With r2SCAN meta-GGA, we obtain for γ-zirconium monohydride a volume per atom of 13 Å^3/atom. As measured, it has a volume of 13.01 Å³/atom (diffraction).
With r2SCAN+rVV10, we obtain for monoclinic K2CuScCl6 (potassium copper scandium chloride) in P2_1 (no spin) a volume per atom of 25 Å^3/atom.
With r2SCAN meta-GGA, we obtain for Li2Be3GeN4 in P-3m1 a volume per atom of 9 Å^3/atom.
With r2SCAN meta-GGA, we obtain for monoclinic TaNbO4I2 in P2_1/m a volume per atom of 20 Å^3/atom.